First-principles data

Formula; Symmetry; Case; Functional; Remark; Result; experiment
As3LaMg2Zn; P63/mmc, No. 194; -; v2-sregTM; -; conduction-band effective mass 0.45 m_e; -
GaAlSe2; I4/mcm; -; rSCAN; -; volume per atom 24 Å³ per atom; -
InPRb; C2/m, No. 12; -; DFT (PBEsol); doubtful; conduction-band effective mass 0.21 m_e; -
Hf2AlO5; Cmcm; -; r2SCAN meta-GGA; -; near-Fermi-level density of states (DOS, window half-width ≈ 0.4 eV) 0.177 states/eV per atom; -
CrHf2Mn; Fm-3m, No. 225; -2% [111] uniaxial strain; MACE-MPA-0 (machine-learned potential); -; volume per atom 16 Å³ per atom; -
GeHf2Pt; P21/m, No. 11; under biaxial strain of +1% in the (001) plane; DFT (PBEsol); -; volume per atom 19 Å³ per atom; -
Ge2PbSi5; Pmm2, No. 25; at 6 gigapascals; r2SCAN meta-GGA; -; volume per atom 21 Å³ per atom; -
Be2Zn5Se2Te5; R3m; -; PET-OMat-S (machine-learned potential); -; wavenumber of the lowest-lying optical phonon at the Brillouin zone centre (negative if imaginary) 25.80 cm⁻¹; -
Sr2SnGeP4; I-4; -; AM05; -; formation energy -0.5 eV atom⁻¹; -
CrTe2; -; isolated sheet; HSE06 hybrid DFT; -; calculated bandgap energy 0.0 eV; -
Al8Ir3Pt2Rh3; Fmm2, No. 42; ordered Fmm2 structure with 43% unlike-atom pairs; HSE06 hybrid DFT; -; near-Fermi-level density of states (DOS, window half-width ≈ 0.4 eV) 0.203 states/eV per atom; -
SeO2; P212121; at 2 GPa; r²SCAN+D3(BJ); doubtful; conduction-band effective mass 0.78 m_e; -
As3I2NaO4; Amm2, No. 38; at 8 gigapascals; r2SCAN meta-GGA; -; volume per atom 16 Å³ per atom; -
AlBNP; C2/m, No. 12; at 15 gigapascals; vdW-DF2; -; calculated bandgap energy 1.6 eV; -
Ca3Ga2O6; I4/mmm, No. 139; -; GW (G0W0 from PBE); doubtful: the differences between the cells may be largely numerical noise or rounding; calculated bandgap energy 3.1 eV; -
C24H10F24N10Ir2; P-1; -; rVV10; -; wavenumber of the lowest-lying optical phonon at the Brillouin zone centre (negative if imaginary) 23.48 cm⁻¹; -
ordered Cd0.875Hg0.125S0.875Se0.125; R3m, No. 160; +2% [0001] uniaxial strain; DFT (PBEsol); -; "energy relative to the unstrained structure 1.987 meV atom⁻¹; σ (uniaxial, tension positive) 1.378 GPa"; -
O3PdSr; P63/mmc, No. 194; -; BEEF-vdW; -; wavenumber of the lowest-lying optical phonon at the Brillouin zone centre (negative if imaginary) -67.94 cm⁻¹; -
CsRbH2Cl4; I422; at 1.5 GPa; DFT (PBEsol); -; calculated bandgap energy 5.6 eV; -
CrPd2; P21/m, No. 11; under biaxial strain of +2.4% in the (001) plane; PBEsol+DMFT; -; "max. long-lived d moment (PM state) 4.101 Bohr magnetons; largest instantaneous d-shell moment m_inst 4.228 Bohr magnetons"; -
β′-AgZn; Pm-3m; -; r2SCAN meta-GGA; -; volume per atom 16 Å³ per atom; volume 15.72 Å³/atom (diffraction)
ordered Sc0.6In0.2Ga0.2N; Imm2, No. 44; under biaxial strain of -1.5% in the (001) plane; r2SCAN meta-GGA; -; calculated lowest direct bandgap 1.398 eV; -
ordered TlGaSe0.5Te1.5; Fmm2, No. 42; -; optB88-vdW; -; hole eff. mass (directional harmonic avg.) 0.369 m_e; -
OSc3; P63/mcm, No. 193; -; r2SCAN meta-GGA; -; formation energy -1.6 eV atom⁻¹; -